GGA-PBEsol run on rutile-type CoF2, v_F[0], supercell size: 24 atoms finished: average outward displacement of the defect's nearest neighbors = -0.125 Å, largest displacement of a host atom = 0.143 Å
GGA-PBE run on TiTaAlC(10-10) surface (P-3m1), slab thickness = 13.3 Å finished: surface formation energy = 2.81 J m-2
GGA-PBE run on ordered Mg0.5Zn0.5O(100) surface (Pmn2_1), slab thickness = 4.9 Å finished: ionisation energy = 5.70 eV
HSE06@PBE run on SnGeS4 (I41/a), sheet, 3 layers finished: calculated minimum direct energy gap = 2.445 eV
r²SCAN run on stishovite (SiO2), (110) surface plane, slab thickness = 14.7 Å (remark: doubtful: it includes the strain energy of another functional's geometry) finished: surface formation energy = 1.41 J m-2 [expt.: SiO2 (amorphous): mean surface energy = 0.259 J/m² (296 K, surface enthalpy, dried precipitated silica gel, heat of solution calorimetry)]
RPBE run on m-HfO2, v_Hf[0], supercell of 24 atoms, under oxygen-rich conditions (remark: doubtful: it includes the strain energy of another functional's geometry) finished: formation enthalpy = 5.56 eV
GGA-PBEsol run on AgInTe2(11-20) surface (R3m), slab thickness = 9.3 Å finished: conduction band minimum below the vacuum level = 4.43 eV
HSEsol run on RbAgHfTe3 (P21/m), (010) surface, 8.3 Å film finished: calculated minimum direct energy gap = 1.898 eV
HSE03 run on ordered InP0.5As0.5(11-20) surface (P3m1), slab thickness = 4.3 Å finished: conduction band minimum below the vacuum level = 3.36 eV
SCAN run on ZnMn2Se4 (I4_1/amd), Mg_Zn, site fraction 1/4 (remark: doubtful: it includes the strain energy of another functional's geometry) finished: substitution energy E_sub = -1.17 eV
GGA-PBEsol run on LiFe6Ge4 (R-3m) finished: average volume per atom = 12.4 Å³ per atom [expt.: volume = 13.13 Å³/atom (diffraction)]
PBE0@PBE run on Ga3AlN4 (P3m1), (11-20) surface, 4.7 Å film finished: calculated band gap E_g = 3.43 eV [expt.: Al0.25Ga0.75N (alloy, amorphous): optical gap = 4.1 eV (film, from transmission cutoff near 300 nm, UV-visible transmission)]
GGA-PBEsol run on ordered PbS0.125Se0.375Te0.5 (C2/m) finished: unit-cell parameter a = 15.29 Å, b-axis lattice constant = 8.833 Å, c = 7.651 Å, β (conventional cell) = 109.5 degrees
GGA-PBE run on Ni3Sn(100) surface (Pmmn), slab thickness = 4.2 Å finished: vacuum work function = 4.74 eV
GGA-PBE run on SrPdPtAs2 (P4/nmm) finished: calculated band gap E_g = 0.00 eV
revPBE+D3(BJ) run on Sb2S3 (C2/m), isolated sheet, layer number N = 1 finished: conduction band minimum below the vacuum level = 4.88 eV
PBE+D3(BJ) run on Al2NP (R3m) finished: formation enthalpy = -0.68 eV per atom
PBEsol0 run on Zn3In2Te6 (P3m1), Ge substituting for In (4-fold site), 1 in 6 finished: calculated largest eigenvalue gap in the neighborhood of the Fermi level = 0.525 eV, calculated occupied-unoccupied gap = 0.000 eV
GGA-PBEsol run on Fe, (111) film, about 7 Å thick finished: vacuum work function = 4.13 eV
r2SCAN+D3(BJ)+SOC run on ordered InTe0.125S0.125Se0.75 (Cm), v_Se[0] (site 2 of 6), pure-element reservoirs, 32-atom supercell (remark: doubtful: it includes the strain energy of another functional's geometry) finished: formation enthalpy = 2.82 eV
PET-OMAD-S (machine-learned potential) run on MgC2(001) surface (I4/mmm), slab thickness = 11.3 Å finished: surface formation energy = 1.06 J m-2
GGA-PBEsol run on Pt6GeGaSi (P-6) (remark: doubtful: the cell and its end members may not have kept one structure) finished: mixing energy relative to Pt6GeSi2 and Pt6GeGa2 in the P-6 structure = -15.89 meV atom⁻¹
GGA-PBEsol run on B6N3AsP2 (Cm) finished: D_calc = 3.818 g/cm3, nearest-neighbor distance averaged over all atoms = 1.681 Å, unit-cell parameter a = 15.20 Å, b-axis lattice constant = 2.892 Å, c = 4.823 Å, β (conventional cell) = 90.14 degrees
GGA-PBE run on Fe2Co3Mn3 (Pmmm) (remark: doubtful) finished: calculated band gap E_g = 0.00 eV